Computed values

crystal & space group & case & functional & volume [Å³/atom] & experiment \\
\hline
monoclinic MgCd$_{2}$SeTe$_{2}$ & Cm, #8 & at 8 GPa & r2SCAN-L & 28 & - \\
orthorhombic TaMo$_{5}$ & Cmmm, #65 & at 15 GPa & DFT-HSE06 & 15 & - \\
orthorhombic KNa$_{2}$P & Pmmn, #59 & - & r2SCAN0 & 28 & - \\
cubic Mg$_{2}$ScAu & F$\bar{4}$3m, #216 & - & DFT-r2SCAN & 19 & - \\
rhombohedral dimolybdenum nitride (Mo$_{2}$N) & R$\bar{3}$m, #166 & at 8 GPa & HISS+SOC & 11 & Mo2N (I41/amd) at ambient pressure: volume = 11.76 Å³/atom (diffraction) \\
trigonal Hf$_{2}$N$_{2}$S & P$\bar{3}$m1, #164 & at 4 GPa & MS2 & 14 & - \\
trigonal ordered Hf$_{0.75}$Ti$_{0.25}$Se$_{1.25}$Te$_{0.75}$ & P3m1, #156 & - & BEEF-vdW & 28 & - \\
tetragonal YZrIr$_{2}$Al & I$\bar{4}$m2, #119 & -2.4% uniaxial strain along [001] & DFT-HSE06 & 20 & - \\
tetragonal Ag$_{2}$ZnSiO$_{4}$ & I$\bar{4}$2m, #121 & - & DFT-r2SCAN & 13 & Ag2ZnSiO4 (Pc): volume = 12.98 Å³/atom (diffraction) \\
tetragonal ordered SnS$_{0.2}$Se$_{0.8}$ & I4/mmm, #139 & - & LC-ωPBE & 27 & - \\
tetragonal YSc$_{2}$InN$_{4}$ & I$\bar{4}$m2, #119 & -1.6% biaxial strain in the (001) plane & DFT-PBEsol & 12 & - \\
monoclinic ordered Cd$_{0.2}$Mg$_{0.6}$Zn$_{0.2}$S$_{0.2}$Te$_{0.8}$ & Cm, #8 & - & DFT-HSE06 & 31 & - \\